Simulation summary

1. α-molybdenum diboride (space group #191): PBEsol bulk modulus B 321 GPa; vs measured: bulk modulus 317 GPa (powder, synchrotron XRD in a diamond anvil cell to 32.1 GPa)
2. AuPd₂AgSn₂ (space group #164): r2SCAN near-Fermi-level density of states (DOS, window half-width ≈ 0.2 eV) 0.259 states/eV per atom, directionally averaged bare plasma frequency 6.180 eV, ωp (basal plane) 6.810 eV, Drude plasma energy ħω_p along the c axis 4.670 eV, ⟨ρλ⟩ (orientational average) 14.59 10⁻¹⁶ Ω m², ab-plane ρ × λ 12.41 10⁻¹⁶ Ω m²
3. Sc₂InN₃ (space group #139): LDA E_f -1.74 eV per atom
4. Al3PAs2 (space group I-4m2): PET-OMAD-S (machine-learned potential) E_f -0.47 eV per atom